Computed values

Q: What does MACE-MPA-0 (machine-learned potential) give for perovskite thallium manganese trifluoride (remark: not the ground state)?
A: The G$_{Hill}$ is 26.42 GPa, the polycrystalline Young's modulus (Hill) is 69.06 GPa, the single-crystal elastic constant C11 is 95.08 GPa, the single-crystal elastic constant C12 is 41.94 GPa, the single-crystal elastic constant C44 is 26.31 GPa and the Poisson's ratio (Voigt–Reuss–Hill average) is 0.307.

Q: What does PBE give for Hg$_{2}$SeTe (P$\bar{4}$m2, No. 115) (fixed Cd$_{2}$SeTe cell) (remark: doubtful)?
A: The G$_{Hill}$ is 10.64 GPa, the polycrystalline Young's modulus (Hill) is 29.48 GPa, the single-crystal elastic constant C11 is 62.57 GPa, the single-crystal elastic constant C12 is 27.47 GPa, the single-crystal elastic constant C13 is 37.91 GPa and the single-crystal elastic constant C33 is 51.59 GPa.

Q: What does MACE-MPA-0 (machine-learned potential) give for InGaSe3 (R32) (on the lattice of InGaS3)?
A: The G$_{Hill}$ is 13.56 GPa, the polycrystalline Young's modulus (Hill) is 39.33 GPa, the single-crystal elastic constant C11 is 169.8 GPa, the single-crystal elastic constant C12 is 133.1 GPa, the single-crystal elastic constant C13 is 107.5 GPa and the single-crystal elastic constant C33 is 166.0 GPa.

Q: What does CHGNet 0.3.0 (machine-learned potential) give for bismuth iron oxide (R3c, No. 161) (pressure: 5 GPa)?
A: The G$_{Hill}$ is 44.00 GPa, the polycrystalline Young's modulus (Hill) is 115.4 GPa, the Poisson's ratio (Voigt–Reuss–Hill average) is 0.312, the longitudinal sound velocity v$_{l}$ (polycrystalline) is 4.329 km/s, the transverse sound velocity v$_{t}$ of the polycrystalline aggregate is 2.265 km/s and the Θ$_{D}$ (elastic) is 328.4 K.

Task: estimate the PBEsol result for antifluorite dirubidium selenide (Fm$\bar{3}$m, No. 225).
Answer: G$_{Hill}$ 7.06 GPa, polycrystalline Young's modulus (Hill) 18.41 GPa, single-crystal elastic constant C11 26.94 GPa, single-crystal elastic constant C12 9.99 GPa and single-crystal elastic constant C44 6.25 GPa

Q: What does PBE give for strontium titanium trioxide (R3m, No. 160)?
A: The G$_{Hill}$ is 57.21 GPa, the polycrystalline Young's modulus (Hill) is 149.6 GPa, the single-crystal elastic constant C11 is 267.5 GPa, the single-crystal elastic constant C12 is 86.95 GPa and the single-crystal elastic constant C13 is 56.96 GPa.
In the lab, SrTiO3 (Pm-3m) shows a Young's modulus of 285 GPa. In the lab, SrTiO3 (cubic perovskite, Pm-3m) shows a shear modulus of 117 GPa.

Task: estimate the PET-OMat-S (machine-learned potential) result for LuPtCu$_{4}$ (F$\bar{4}$3m, No. 216).
Answer: G$_{Hill}$ 46.96 GPa, polycrystalline Young's modulus (Hill) 126.3 GPa, single-crystal elastic constant C11 195.6 GPa, single-crystal elastic constant C12 105.5 GPa and single-crystal elastic constant C44 48.25 GPa

Task: estimate the MACE-MPA-0 (machine-learned potential) result for Y$_{2}$SSe$_{2}$ (P$\bar{6}$m2, No. 187).
Answer: G$_{Hill}$ 15.49 GPa, polycrystalline Young's modulus (Hill) 41.92 GPa, single-crystal elastic constant C11 88.47 GPa, single-crystal elastic constant C12 67.06 GPa, single-crystal elastic constant C13 -1.47 GPa and single-crystal elastic constant C33 124.1 GPa

Task: estimate the PET-OMAD-S (machine-learned potential) result for NbTa$_{5}$C$_{6}$ (P$\bar{3}$m1, No. 164).
Answer: G$_{Hill}$ 152.3 GPa, polycrystalline Young's modulus (Hill) 390.9 GPa, single-crystal elastic constant C11 495.2 GPa, single-crystal elastic constant C12 179.9 GPa, single-crystal elastic constant C13 229.6 GPa and single-crystal elastic constant C33 439.6 GPa

Q: What does Stillinger-Weber (force field) give for Zn$_{5}$HgSe$_{5}$Te (P3m1, No. 156)?
A: The G$_{Hill}$ is 28.73 GPa, the polycrystalline Young's modulus (Hill) is 75.76 GPa, the single-crystal elastic constant C11 is 124.4 GPa, the single-crystal elastic constant C12 is 57.40 GPa, the single-crystal elastic constant C13 is 42.94 GPa and the single-crystal elastic constant C33 is 98.19 GPa.

Task: estimate the MACE-MPA-0 (machine-learned potential) result for InGa3Al2N6 (P-4m2).
Answer: G$_{Hill}$ 89.04 GPa, polycrystalline Young's modulus (Hill) 225.5 GPa, single-crystal elastic constant C11 314.9 GPa, single-crystal elastic constant C12 36.05 GPa, single-crystal elastic constant C13 128.0 GPa and single-crystal elastic constant C33 231.7 GPa

Q: What does MACE-MPA-0 (machine-learned potential) give for CoMn$_{3}$Te$_{4}$ (C2/m, No. 12)?
A: The G$_{Hill}$ is 23.85 GPa and the polycrystalline Young's modulus (Hill) is 59.59 GPa.

Task: estimate the SevenNet-l3i5 (machine-learned potential) result for ZnHf$_{2}$O$_{5}$ (Cmcm, No. 63).
Answer: G$_{Hill}$ 53.61 GPa, polycrystalline Young's modulus (Hill) 143.8 GPa, Poisson's ratio (Voigt–Reuss–Hill average) 0.341, longitudinal sound velocity v$_{l}$ (polycrystalline) 5.388 km/s, transverse sound velocity v$_{t}$ of the polycrystalline aggregate 2.649 km/s and Θ$_{D}$ (elastic) 370.6 K

Task: estimate the PET-OMAD-S (machine-learned potential) result for Ga$_{3}$B$_{2}$P$_{3}$Sb$_{2}$ (R3m, No. 160).
Answer: G$_{Hill}$ 39.69 GPa, polycrystalline Young's modulus (Hill) 102.8 GPa, single-crystal elastic constant C11 133.1 GPa, single-crystal elastic constant C12 56.65 GPa, single-crystal elastic constant C13 48.00 GPa and single-crystal elastic constant C33 184.2 GPa

Q: What does SevenNet-l3i5 (machine-learned potential) give for ScBi$_{2}$TiO$_{6}$ (R3, No. 146)?
A: The G$_{Hill}$ is 30.97 GPa, the polycrystalline Young's modulus (Hill) is 77.93 GPa, the single-crystal elastic constant C11 is 123.7 GPa, the single-crystal elastic constant C12 is 62.26 GPa, the single-crystal elastic constant C13 is 24.89 GPa and the single-crystal elastic constant C33 is 60.69 GPa.

Task: estimate the MACE-MPA-0 (machine-learned potential) result for ScYAl2N4 (Pm).
Answer: G$_{Hill}$ 59.46 GPa, polycrystalline Young's modulus (Hill) 156.1 GPa, Poisson's ratio (Voigt–Reuss–Hill average) 0.313, longitudinal sound velocity v$_{l}$ (polycrystalline) 7.521 km/s, transverse sound velocity v$_{t}$ of the polycrystalline aggregate 3.926 km/s and Θ$_{D}$ (elastic) 554.4 K

Q: What does SevenNet-l3i5 (machine-learned potential) give for InGaAl₂O₆ (R3)?
A: The G$_{Hill}$ is 91.90 GPa, the polycrystalline Young's modulus (Hill) is 238.4 GPa, the single-crystal elastic constant C11 is 355.8 GPa, the single-crystal elastic constant C12 is 161.9 GPa, the single-crystal elastic constant C13 is 106.7 GPa and the single-crystal elastic constant C33 is 315.1 GPa.

Task: estimate the PET-OMat-S (machine-learned potential) result for CsCl-type VMn.
Answer: G$_{Hill}$ 115.3 GPa, polycrystalline Young's modulus (Hill) 294.7 GPa, single-crystal elastic constant C11 441.1 GPa, single-crystal elastic constant C12 111.8 GPa and single-crystal elastic constant C44 90.50 GPa

Q: What does SevenNet-l3i5+D3(BJ) (machine-learned potential) give for RbNaTa$_{2}$O$_{6}$ (P4/mmm, No. 123) (fixed KNaTa$_{2}$O$_{6}$ cell)?
A: The G$_{Hill}$ is 108.2 GPa, the polycrystalline Young's modulus (Hill) is 275.8 GPa, the single-crystal elastic constant C11 is 443.7 GPa, the single-crystal elastic constant C12 is 86.42 GPa, the single-crystal elastic constant C13 is 79.16 GPa and the single-crystal elastic constant C33 is 455.5 GPa.

Task: estimate the PBEsol result for MgZnHf$_{2}$O$_{6}$ (R3, No. 146).
Answer: G$_{Hill}$ 61.54 GPa, polycrystalline Young's modulus (Hill) 163.8 GPa, single-crystal elastic constant C11 296.0 GPa, single-crystal elastic constant C12 150.8 GPa and single-crystal elastic constant C13 90.82 GPa

Task: estimate the PBEsol result for LuYTa$_{2}$O$_{8}$ (C2, No. 5).
Answer: G$_{Hill}$ 77.44 GPa, polycrystalline Young's modulus (Hill) 201.3 GPa, Poisson's ratio (Voigt–Reuss–Hill average) 0.300, longitudinal sound velocity v$_{l}$ (polycrystalline) 5.558 km/s and transverse sound velocity v$_{t}$ of the polycrystalline aggregate 2.971 km/s

Q: What does PBE give for SnSi5 (P3m1)?
A: The G$_{Hill}$ is 53.55 GPa, the polycrystalline Young's modulus (Hill) is 129.1 GPa, the single-crystal elastic constant C11 is 149.6 GPa, the single-crystal elastic constant C12 is 36.92 GPa and the single-crystal elastic constant C13 is 30.13 GPa.

Q: What does Stillinger-Weber (force field) give for zinc-blende CdSe (F-43m)?
A: The G$_{Hill}$ is 31.25 GPa, the polycrystalline Young's modulus (Hill) is 78.48 GPa, the single-crystal elastic constant C11 is 87.51 GPa, the single-crystal elastic constant C12 is 36.53 GPa and the single-crystal elastic constant C44 is 35.82 GPa.
Measurements on CdSe (F-43m) find a Young's modulus of 53 GPa (film, on GaSb (211)B substrate, nanoindentation). Measurements on CdSe (P63mc) find a shear modulus of 15.3 GPa.

Q: What does rev-vdW-DF2 give for Sn2TeS (P4/mmm)?
A: The G$_{Hill}$ is 26.79 GPa, the polycrystalline Young's modulus (Hill) is 66.76 GPa, the single-crystal elastic constant C11 is 78.99 GPa, the single-crystal elastic constant C12 is 45.65 GPa, the single-crystal elastic constant C13 is 7.00 GPa and the single-crystal elastic constant C33 is 116.6 GPa.